WSSe in P-6m2
functional: LDA
calculated direct band gap: 1.051 eV
experiment: WSSe (alloy, P63/mmc): optical gap = 1.77 eV (1 layer, micro-photoluminescence peak)

B1 RbF
functional: GW (G₀W₀@PBE)
calculated direct band gap: 8.877 eV
experiment: band gap = 10.4 eV

Al4GaAs5 in Imm2, no. 44
functional: r²SCAN+D3(BJ)
calculated direct band gap: 1.861 eV

Zn2SSe in Pmn21, no. 31, +1.6% equibiaxial strain in (010), other strain components zero
functional: HSE06@PBE
calculated direct band gap: 2.496 eV

cubic CaTiO3 in Pm-3m
functional: HSE06
calculated direct band gap: 3.760 eV
experiment: CaTiO3 (orthorhombic perovskite, Pnma): smallest direct gap = 3.5 eV (Gamma-Gamma, approximate)

AsSbSeTe2, ultrathin sheet
functional: PBE
calculated direct band gap: 0.602 eV

monoclinic HfO2, +2% equibiaxial strain in (001), other strain components zero
functional: mBJ
calculated direct band gap: 5.607 eV
experiment: unstrained HfO2 (monoclinic, P21/c): smallest direct gap = 5.61 eV (powder, 300 K, diffuse reflectance)

CSi5N8 in I-4, no. 82, uniaxial [001] strain of -1.5%, laterally clamped
functional: PBEsol
calculated direct band gap: 2.511 eV